Computed values

Q: What does r²SCAN+rVV10 give for Bi3O3SF (P4/nmm)?
A: The net moment is 0.0 μB per atom.

Task: estimate the r²SCAN+rVV10 result for Rb₂CoSe₂ (Ibam, No. 72).
Answer: density 4.16 g/cm³, energy above competing phases -50 meV/atom and cohesive energy 3.40 eV/atom

Q: What does HSE06 give for Ba3SrTa2O9 (P-3m1)?
A: The calculated least direct gap is 5.06 eV.

Q: What does HSE06 give for KBO₂ (R32, No. 155)?
A: The calculated band gap is 5.5 eV.

Q: What does r2SCAN give for EuHg₂ (P6/mmm, No. 191)?
A: The shear modulus is 16 GPa and the Young's modulus is 43 GPa.

Q: What does r2SCAN give for Sc₄FeOsTl₂ (P4/mmm, No. 123)?
A: The energy of formation is -0.3 eV per atom.

Task: estimate the r2SCAN result for Bi₄O₇ (P2₁, No. 4).
Answer: volume 16 Å³ per atom
In the lab, Bi4O7 (P-1) shows a volume of 15.47 Å³/atom (diffraction).

Task: estimate the r2SCAN result for η-AuSn₄ (Ccce, No. 68).
Answer: volume 25 Å³ per atom
Measurements on AuSn4 (Aea2) find a volume of 24.84 Å³/atom (diffraction).

Task: estimate the r2SCAN result for La2Pt4InPb (P-3m1).
Answer: volume 22 Å³ per atom

Q: What does r2SCAN give for ScAuGa (P-62m)?
A: The bulk modulus is 116 GPa.

Task: estimate the r2SCAN result for LiBaNbO₄ (I-4, No. 82).
Answer: calculated least direct gap 5.52 eV

Task: estimate the PBE result for Mo₂Ru₆H₃ (P-3m1, No. 164).
Answer: volume 11 Å³ per atom